At the PET-OMAD-S (machine-learned potential) level, BC8 Si (remark: without LO-TO splitting) shows a highest zone-center phonon frequency of 465 cm-1. As measured, Si (Fd-3m) has a highest zone-centre phonon of 520.9 cm⁻¹ (Raman).